Simulation summary

Task: estimate the PET-OMAD-S (machine-learned potential) result for orthorhombic LiAgS2 (Pnnm) ([001] axis strained uniaxially by +0.75%).
Answer: volume 18 Å³/atom

Task: estimate the rev-vdW-DF2 result for monoclinic ZnGeO2 (C2/m).
Answer: volume 12 Å³/atom

Task: estimate the GGA-PBE result for trigonal BeCd2S2Se (P3m1).
Answer: volume 23 Å³/atom

Q: What does DFT-LDA give for shandite-type Ni3Sn2S2 (under 20 GPa pressure)?
A: The volume is 13 Å³/atom.
Experiment gives Ni3Sn2S2 (R-3m) at ambient pressure a volume of 16.25 Å³/atom (diffraction).

Task: estimate the GGA-PBE result for HgIn2Se4 (I-4) (+1.5% biaxial strain in the (001) plane).
Answer: volume 31 Å³/atom
Experimentally, unstrained HgIn2Se4 (I-4) has a volume of 28.00 Å³/atom (diffraction).

Q: What does GGA-PBE give for HfTaNb2Si4 (Pmmm) (at 10 GPa)?
A: The volume is 15 Å³/atom.

Q: What does GGA-PBE give for orthorhombic Cr2PI (Pmn21) ([001] axis strained uniaxially by -1%)?
A: The volume is 20 Å³/atom.

Task: estimate the GGA-PBE result for triclinic WZrS4 (P1).
Answer: volume 28 Å³/atom

Q: What does r²SCAN give for FeSi-type CoSi?
A: The volume is 11 Å³/atom.

Q: What does vdW-DF2 give for monoclinic PdNb2S3Se3 (Cm)?
A: The volume is 24 Å³/atom.

Q: What does r²SCAN give for tetragonal MnPt5Ni6 (P4/mmm) ((001) biaxial strain, ε = +1%)?
A: The volume is 13 Å³/atom.

Q: What does PET-OMat-S (machine-learned potential) give for B2 W0.5Mo0.5?
A: The volume is 16 Å³/atom.

Task: estimate the SevenNet-0 (machine-learned potential) result for tetragonal Pb2BiTaO6 (P4/mmm).
Answer: volume 16 Å³/atom

Q: What does MACE-MPA-0 (machine-learned potential) give for monoclinic GaAlO3 (Cm) ((100) biaxial strain, ε = -1.6%)?
A: The volume is 10 Å³/atom.

Task: estimate the GGA-PBEsol result for cubic Ni2MnGa (Fm-3m) ([111] axis strained uniaxially by +0.75%).
Answer: volume 12 Å³/atom

Task: estimate the GGA-PBE result for CaC2-I (I4/mmm).
Answer: volume 16 Å³/atom
In experiments on CaC2 (P-1), the volume is 16.32 Å³/atom (diffraction).